Calculated properties

compound; space group; system; measured; functional; remark; result
monoclinic PtCuSr₃O₆; No. 15; -; -; r2SCAN; doubtful: it includes the strain energy of another functional's geometry; formation energy from the elements -2.1 eV per atom
Ga3NAs2; I-4m2; +1.6% biaxial strain in the (001) plane; -; HSE06; -; computed direct gap Eg,dir 0.382 eV
La2PAs; P4/mmm; -; -; r2SCAN; -; incompressibility 73 GPa
orthorhombic SnMg₂O₄; No. 36; -; -; HSE06+BSE; -; RI at 589 nm (incl. excitons) 1.966
cubic RhCoNb₆; No. 200; -; -; HSE06; -; computed VBM–CBM gap 0.0 eV
orthorhombic NbZrSiGe; No. 47; +1% (100) biaxial strain; -; r2SCAN; -; volume per atom 18 Å³/atom
monoclinic Ge₄Sn₂S₃Se₃; No. 8; -; -; MACE-MPA-0 (machine-learned potential); doubtful: it relaxed to a cell whose proportions differ from the given one's by over 8%; formation energy from the elements -0.3 eV per atom
orthorhombic SnCdO₂; No. 25; 8 GPa; -; r2SCAN+D3(BJ); -; computed direct gap Eg,dir 0.905 eV
Bi2In2Sb2S9; C2/m; -; -; rev-vdW-DF2; doubtful; directionally averaged hole effective mass (harmonic mean) 0.646 m_e
hexagonal NbC; No. 194; -; NbC (Fm-3m): bulk modulus = 300 GPa (room-temperature experiment of Brown et al. 1966); PBEsol; -; incompressibility 319 GPa
trigonal ordered Zr₁.₅Ti₀.₅CSn; No. 156; -; -; HISS+SOC; -; volume per atom 17 Å³/atom
monoclinic FePSe; No. 14; uniaxial [001] strain of +1.5%; -; SevenNet-0 (machine-learned potential); -; "strain energy per atom 1.389 meV per atom; axial stress under uniaxial loading (tensile positive) 2.090 GPa"
triclinic ordered Sr₀.₅Ca₀.₅Ti₂O₅; No. 1; -; -; r2SCAN; -; computed direct gap Eg,dir 3.384 eV
MgCd3O4; Pmmm; +1.5% biaxial strain in the (001) plane; -; PBEsol; -; "average DOS within approximately ±0.2 eV of the Fermi level 0.093 states/eV per atom; strain energy per atom 3.528 meV per atom; ⟨σ∥⟩ (tension positive) 3.244 GPa"
tetragonal AlCuTe₂; No. 122; -; band gap = 2.06 eV (chalcopyrite, 300 K); LDA; -; computed VBM–CBM gap 1.2 eV
RuB2-type OsB₂; -; -; -; RPA@PBEsol; doubtful: it includes the strain energy of another functional's geometry; formation energy from the elements -0.2 eV per atom
hexagonal PdMnP; No. 189; parallel spins; -; r2SCAN; doubtful; volume per atom 15 Å³/atom
MnFe4Al3; P4/mmm; -; -; LDA; doubtful; "orbital part of the moment on the most strongly magnetic element 0.020 μB; Poisson's ratio νH in the Hill approximation 0.257; polycrystalline longitudinal sound velocity 7.518 km s⁻¹; transverse elastic wave velocity in the polycrystal 4.298 km s⁻¹; Debye temperature from elastic wave velocities 642.5 K"
tetragonal Nb₆Ta; No. 139; -; -; MACE-MPA-0 (machine-learned potential); -; "elastic stiffness coefficient c11 232.4 GPa; elastic stiffness coefficient c12 128.1 GPa; elastic stiffness coefficient c13 128.4 GPa; elastic stiffness coefficient c33 235.9 GPa; elastic stiffness coefficient c44 -11.25 GPa"
rhombohedral Te₃As₄; No. 166; -2.4% (0001) biaxial strain; -; HSE06+D3(BJ); doubtful: the k-mesh, or the interpolation on it, may be too coarse; average DOS within approximately ±0.2 eV of the Fermi level 0.105 states/eV per atom
triclinic C₂ClNO; No. 2; 1.5 GPa; -; rev-vdW-DF2; -; volume per atom 15 Å³/atom
SnGe2SeTe2; P-3m1; +2% biaxial strain in the (11-20) plane; -; PET-MAD-S 1.6 (machine-learned potential); -; volume per atom 28 Å³/atom
monoclinic TiTlSe₂; No. 15; -; -; r2SCAN; -; volume per atom 30 Å³/atom
trigonal SnAl₂MgO₆; No. 164; -; -; evGW0@r2SCAN; -; "threshold energy for strong absorption (10 per micrometer) 7.367 eV; reflectance at 589 nm 6.679 %; optical constant n at 589 nm 1.697; k (589 nm) 0.000; optical constant n at 193 nm 1.818; k (193 nm) 0.093"
rhombohedral Mg₃BeS₂Se₂; No. 160; -; -; PBEsol; -; formation energy from the elements -1.2 eV per atom
tetragonal WAs₂; No. 140; -; -; PBEsol; -; "average DOS within approximately ±0.2 eV of the Fermi level 0.581 states/eV per atom; polycrystalline shear modulus in the Voigt-Reuss-Hill approximation 81.59 GPa; E_VRH 211.9 GPa; elastic stiffness coefficient c11 302.9 GPa; elastic stiffness coefficient c12 83.45 GPa; elastic stiffness coefficient c13 136.8 GPa"
Cs2SnF6; Fm-3m; -; -; PBEsol; -; "lowest Γ-point phonon frequency excluding acoustic modes (imaginary reported as negative) 42.70 1/cm; relative permittivity εr (electronic contribution, averaged over directions) 2.140; direction-averaged n(0) 1.463; birefringence Δn (ne − no) 0.000"
YScNb3C4; Cm; +2.4% biaxial strain in the (001) plane, other dimensions held; -; HSE06; -; "average DOS within approximately ±0.2 eV of the Fermi level 0.272 states/eV per atom; strain energy per atom 23.33 meV per atom; ⟨σ∥⟩ (tension positive) 10.98 GPa"
Cu2GaAlO4; P-3m1; -; -; SevenNet-l3i5 (machine-learned potential); -; volume per atom 11 Å³/atom
orthorhombic ordered Sc₂Te₀.₇₅Se₀.₂₅; No. 38; -; -; HSE06; doubtful: it includes the strain energy of another functional's geometry; formation energy from the elements -0.9 eV per atom
SrCa3Po4; Pm-3m; +1% biaxial strain in the (110) plane; -; HSE06; -; "threshold energy for strong absorption (10 per micrometer) 3.180 eV; reflectance at 589 nm 22.57 %; optical constant n at 589 nm 2.810; k (589 nm) 0.006; optical constant n at 193 nm 1.923; k (193 nm) 2.233"
rhombohedral LaLuAsBi; No. 160; +1.5% (0001) biaxial strain; -; r2SCAN; -; volume per atom 30 Å³/atom